Computed values

[hybrid DFT (HSE06)] Y₃Ni₄Sn₄ (No. 71): cell volume per atom = 20 Å³ per atom
[rev-vdW-DF2] TaMo₂S₃Se₃ (No. 8), (001)-plane biaxial strain: +0.5%: cell volume per atom = 20 Å³ per atom
[DFT (PBEsol)] Mg₂CuInSe₄ (No. 82), under 6 GPa: cell volume per atom = 23 Å³ per atom
[PET-OMAD-S (machine-learned potential)] BeHgGe₂As₄ (No. 40): cell volume per atom = 22 Å³ per atom
[PET-OMat-S (machine-learned potential)] PbCd₂SSe₂ (No. 156): cell volume per atom = 25 Å³ per atom
[DFT (r2SCAN)] Ba3Au2P4 (C2/m): cell volume per atom = 25 Å³ per atom
[DFT (r2SCAN)] ZrSnPtTe₆ (No. 8): cell volume per atom = 32 Å³ per atom
[DFT (PBEsol)] FeCo₃Al₂ (No. 123), +0.5% strain applied along the [001] axis: cell volume per atom = 11 Å³ per atom
[DFT (LDA)] CsAuMnTe2 (Cmme), spins parallel: cell volume per atom = 30 Å³ per atom
[DFT (PBEsol)] FePt₅ (No. 65), (001)-layered antiferromagnetic order: cell volume per atom = 15 Å³ per atom
[DFT (PBEsol)] CaTaNO2 (I4/mcm): cell volume per atom = 12 Å³ per atom
[DFT (PBEsol)] AgScInAl (No. 47), -0.75% strain applied along the [010] axis: cell volume per atom = 19 Å³ per atom
[r²SCAN+rVV10] C₇H₈S (No. 4): cell volume per atom = 10 Å³ per atom
[GAM] Sc₂FeSn₄Ge₂ (No. 139): cell volume per atom = 22 Å³ per atom
[HSE06+D3] C10H4N4S4 (P21/c), at 2 GPa: cell volume per atom = 12 Å³ per atom [expt.: C10H4N4S4 (P21/c) at ambient pressure: volume 13.06 Å³/atom (291 K, diffraction)]
[DFT (r2SCAN)] WZnAl₂ (No. 139): cell volume per atom = 15 Å³ per atom
[DFT (PBEsol)] ordered Mg₀.₂₅Cd₀.₇₅Te (No. 38): cell volume per atom = 34 Å³ per atom
[PET-OMat-S (machine-learned potential)] Cu2NiSnS4 (Fmm2): cell volume per atom = 19 Å³ per atom
[PET-OMat-S (machine-learned potential)] FeCoCd (P3m1): cell volume per atom = 14 Å³ per atom
[DFT (PBEsol)] Zr₃O (No. 167), (112̄0)-plane biaxial strain: +2%: cell volume per atom = 18 Å³ per atom [expt.: unstrained Zr3O (R-3c): volume 17.83 Å³/atom (diffraction)]
[DFT (r2SCAN)] ordered Sn₂BTe₀.₅Se₀.₅ (No. 187): cell volume per atom = 21 Å³ per atom
[hybrid DFT (HSE06)] ZnGaSnBi₃ (No. 44): cell volume per atom = 34 Å³ per atom
[DFT (r2SCAN)] La₄AgPdSn₈ (No. 8): cell volume per atom = 28 Å³ per atom
[vdW-DF-cx] H₄FeO₂Cl₂ (No. 12): cell volume per atom = 11 Å³ per atom [expt.: volume 12.57 Å³/atom (diffraction)]